{"formula": "TaVSi", "sg": "P3m1", "xc": "DFT-PBEsol", "remark": "doubtful", "mean magnitude of the group velocity on the Fermi surface [10⁵ m/s]": 3.324}
{"formula": "hcp magnesium metal", "sg": "#194", "case": "under biaxial strain of +0.5% in the (0001) plane", "xc": "DFT-PBEsol", "remark": "doubtful", "mean magnitude of the group velocity on the Fermi surface [10⁵ m/s]": 9.205}
{"formula": "Ag3Sn", "sg": "#221", "xc": "DFT-PBEsol", "remark": "doubtful", "mean magnitude of the group velocity on the Fermi surface [10⁵ m/s]": 11.73}
{"formula": "AgAl3", "sg": "#221", "xc": "DFT-PBEsol", "remark": "doubtful", "mean magnitude of the group velocity on the Fermi surface [10⁵ m/s]": 13.29}
{"formula": "β-cobalt aluminide", "case": "+2.25% uniaxial deformation along [110], cell otherwise fixed", "xc": "BLYP", "remark": "doubtful", "mean magnitude of the group velocity on the Fermi surface [10⁵ m/s]": 2.697}
{"formula": "L12 scandium trialuminide", "case": "with the lattice vectors of ScGa3", "xc": "DFT-PBEsol", "remark": "doubtful", "mean magnitude of the group velocity on the Fermi surface [10⁵ m/s]": 7.325}
{"formula": "B11 TiAg", "sg": "P4/nmm", "case": "+3% biaxial strain in the (001) plane", "xc": "DFT-PBEsol", "remark": "doubtful", "mean magnitude of the group velocity on the Fermi surface [10⁵ m/s]": 3.055, "strain-induced change in total energy [meV per atom]": 12.72}
{"formula": "hexagonal close-packed zinc", "xc": "DFT-PBE", "remark": "doubtful", "mean magnitude of the group velocity on the Fermi surface [10⁵ m/s]": 13.55}
{"formula": "cubic rhenium trioxide", "sg": "#221", "case": "pressurized to 20 GPa", "xc": "SCAN", "mean magnitude of the group velocity on the Fermi surface [10⁵ m/s]": 9.558, "free-carrier plasma energy averaged over all directions [eV]": 6.220, "(ρλ)_avg over directions [10⁻¹⁶ Ω m²]": 12.43, "lab value": "ReO3 (Pm-3m) at ambient pressure: plasma energy = 5.5 eV"}
{"formula": "NiPtCu2", "sg": "#139", "xc": "DFT-PBEsol", "mean magnitude of the group velocity on the Fermi surface [10⁵ m/s]": 3.157, "modulus of rigidity (Hill average) [GPa]": 61.64, "modulus of elasticity (Hill average) [GPa]": 168.6, "elastic modulus C11 [GPa]": 257.4, "elastic modulus C12 [GPa]": 197.9, "elastic modulus C13 [GPa]": 187.0}
{"formula": "TaTiMo", "sg": "#156", "xc": "DFT-PBE", "remark": "doubtful", "mean magnitude of the group velocity on the Fermi surface [10⁵ m/s]": 3.230}
{"formula": "RuCu2Al", "sg": "#164", "xc": "DFT (r2SCAN)", "remark": "doubtful", "mean magnitude of the group velocity on the Fermi surface [10⁵ m/s]": 3.225}
{"formula": "TaNbMo", "sg": "#156", "xc": "AM05", "remark": "doubtful", "mean magnitude of the group velocity on the Fermi surface [10⁵ m/s]": 4.894}
{"formula": "L11 NiCu", "sg": "#166", "xc": "DFT (r2SCAN)", "mean magnitude of the group velocity on the Fermi surface [10⁵ m/s]": 3.699, "free-carrier plasma energy averaged over all directions [eV]": 5.627, "intraband plasma frequency ω_p (E ∥ ab) [eV]": 5.996, "(ρλ)_avg over directions [10⁻¹⁶ Ω m²]": 6.723, "basal-plane resistivity scaling figure of merit (ρ_0λ) [10⁻¹⁶ Ω m²]": 5.670, "ρ × λ parallel to the c axis [10⁻¹⁶ Ω m²]": 10.69}
{"formula": "L12 PdCu3", "sg": "#221", "xc": "DFT (r2SCAN)", "remark": "doubtful", "mean magnitude of the group velocity on the Fermi surface [10⁵ m/s]": 6.778}
{"formula": "WMo", "sg": "#129", "xc": "MS2", "remark": "doubtful", "mean magnitude of the group velocity on the Fermi surface [10⁵ m/s]": 5.171}